HSEsol run on monoclinic CuO [C2/c] finished: highest phonon at Γ with LO-TO splitting = 698 cm⁻¹
r²SCAN run on weissbergite (TlSbS2) [P-1] finished: energy of formation = -0.42 eV per atom
HSEsol run on rutile SnO2 [P42/mnm] finished: calculated band gap = 3.07 eV [experimental value: band gap 3.6 eV (n-type)]
vdW-DF-cx run on A15 IrV3 finished: lattice constant a = 4.736 Å [experimental value: a = 4.788 Å (A15)]
RPBE run on Hf3Ge2 [P4/mbm] finished: lattice constant a = 7.211 Å, lattice constant c = 3.740 Å [experimental value: a = 7.06, c = 3.72 Å (U3Si2 type)]
HSEsol run on zinc blende CuBr finished: static permittivity = 6.2 [experimental value: static permittivity 8 (zincblende, 298 K)]
r²SCAN+rVV10's gap plus its shift to 300 K, by r²SCAN's harmonic phonons, and in part a learned potential's expansion of a structure that it relaxed and DFT didn't run on CdTe, geometry: r2SCAN-rVV10 finished: calculated band gap = 1.04 eV [experimental value: band gap 1.5 eV (bulk)]
r²SCANh run on cubic ZrCaO3 [Pm-3m] finished: calculated band gap = 4.76 eV
revPBE+D3 run on hcp Co finished: net moment = 1.59 μB per atom [experimental value: saturation moment per atom 1.72 μB (single crystal, Magnetization curves down to 2.4 K)]
rev-vdW-DF2 run on Ag finished: isotropic shear modulus = 30.4 GPa, isotropic Young's modulus = 83.0 GPa, isotropic Poisson's ratio = 0.367, elastic constant C11 = 125 GPa, elastic constant C12 = 92.9 GPa, elastic constant C13 = 92.9 GPa [experimental value: shear modulus 30 GPa (bulk), Young's modulus 78 GPa, Poisson's ratio 0.37 (fcc), C11 124 GPa (A1, single crystal, 298 K, adiabatic), C12 97.3 GPa]
r²SCAN+U, harmonic run on Co3O4 [Fd-3m] (remark: with Born charges and ε∞ in PBEsol+U) finished: highest phonon at Γ with LO-TO splitting = 711 cm⁻¹
GGA-PBE run on FeBiBa2S5 [Pnma] finished: lattice constant a = 12.216 Å, lattice constant b = 8.896 Å, lattice constant c = 9.044 Å [experimental value: a = 12.096, b = 8.893, c = 8.824 Å (orthorhombic Pnma, powder, 300 K, synchrotron XRPD Rietveld, on the paper's own axes)]
rev-vdW-DF2 run on rock salt RbI [Fm-3m] finished: volume = 49.0 Å³ per atom [experimental value: volume 49.21 Å³/atom (diffraction)]
r²SCAN+D3 run on NaCrSi2O6 [C2/c] finished: spin moment of Cr = 2.40 μB [experimental value: ordered moment 2.3 μB (for Cr)]
revPBE run on ilmenite-type TiMgO3 finished: static permittivity = 21.1 [experimental value: static permittivity 17]
BLYP run on wurtzite CdSe [P6_3mc] (remark: of the electrons alone, at long wavelengths) finished: refractive index = 2.94, birefringence = 1.99e-05 [experimental value: refractive index 2.6, size of the birefringence 0.0195 (single crystal, at 2600 nm)]
revPBE run on B2 AgMg [Pm-3m] finished: bulk modulus = 59 GPa [experimental value: bulk modulus 67.6 GPa (beta', single crystal, 150 K, from single-crystal elastic constants)]
GGA-PBE run on hcp Tb [P6_3/mmc] finished: elastic constant C33 = 80.4 GPa, elastic constant C44 = 22.6 GPa, elastic constant C66 = 23.6 GPa [experimental value: C33 74.4 GPa (hexagonal, single crystal, 298 K), C44 21.4 GPa (single crystal, 295 K, ultrasonic pulse superposition)]
rev-vdW-DF2 run on α-CoI2 finished: lattice constant a = 3.869 Å, lattice constant c = 6.266 Å [experimental value: a = 3.96 Å]
PBE+D3 run on cubic SrF2 [Fm-3m] finished: isotropic shear modulus = 32.7 GPa, isotropic Young's modulus = 84.5 GPa, isotropic Poisson's ratio = 0.293, elastic constant C11 = 119 GPa, elastic constant C12 = 42.3 GPa, elastic constant C13 = 42.3 GPa [experimental value: shear modulus 35 GPa (298 K, ultrasonic pulse superposition), Young's modulus 89 GPa, Poisson's ratio 0.29 (cubic, 293 K, polycrystal average from single-crystal data), C11 124 GPa, C12 43.05 GPa (fluorite, single crystal, 300 K, ultrasonic)]
r²SCANh run on montebrasite (LiAlPO5H) finished: energy of formation = -2.58 eV per atom
vdW-DF2 run on MnPb2O4 [P-42_1c] finished: spin moment of Mn = 2.38 μB
r²SCAN run on Heusler SnMnCo2 finished: lattice constant a = 5.951 Å [experimental value: a = 6 Å (L21, 298 K)]
r²SCAN-L run on AlB2-type TaB2 finished: lattice constant a = 3.090 Å, lattice constant c = 3.334 Å [experimental value: a = 3.088 Å (AlB2 type, X-ray diffraction)]
PBE+U run on CrCuO2 [R-3m] (remark: the highest polar mode's) finished: TO phonon at Γ = 650 cm⁻¹
RPA run on tiemannite (HgSe), geometry: r2SCAN-rVV10 finished: bulk modulus = 54 GPa [experimental value: bulk modulus 50 GPa]
r²SCANh run on hessite (Ag2Te) finished: lattice constant a = 8.025 Å, lattice constant b = 4.500 Å, lattice constant c = 9.050 Å, cell angle β = 121.89 degrees [experimental value: a = 8.162, b = 4.467, c = 8.973 Å (monoclinic beta phase, P21/c setting, on the paper's own axes)]
r²SCAN run on YCu2 [Imma] finished: volume = 17.7 Å³ per atom [experimental value: volume 18.07 Å³/atom (diffraction)]
GGA-PBE run on rutile-type ZnF2 finished: energy of formation = -2.29 eV per atom [experimental value: formation enthalpy -764.4 kJ/mol (298 K, fluorine bomb calorimetry)]
GGA-PBE run on hexagonal La2O2S finished: volume = 20.0 Å³ per atom [experimental value: volume 19.70 Å³/atom (diffraction)]
vdW-DF2 run on ZrCl4 [P2/c] finished: lattice constant a = 6.436 Å, lattice constant b = 7.559 Å, lattice constant c = 6.386 Å, cell angle β = 109.22 degrees [experimental value: a = 6.361, b = 7.407, c = 6.256 Å (X-ray diffraction, on the paper's own axes)]
r²SCAN+rVV10 run on Ir3Ge7-type Mo3Sb7 finished: lattice constant a = 9.585 Å [experimental value: a = 9.568 Å (polycrystal, diffraction)]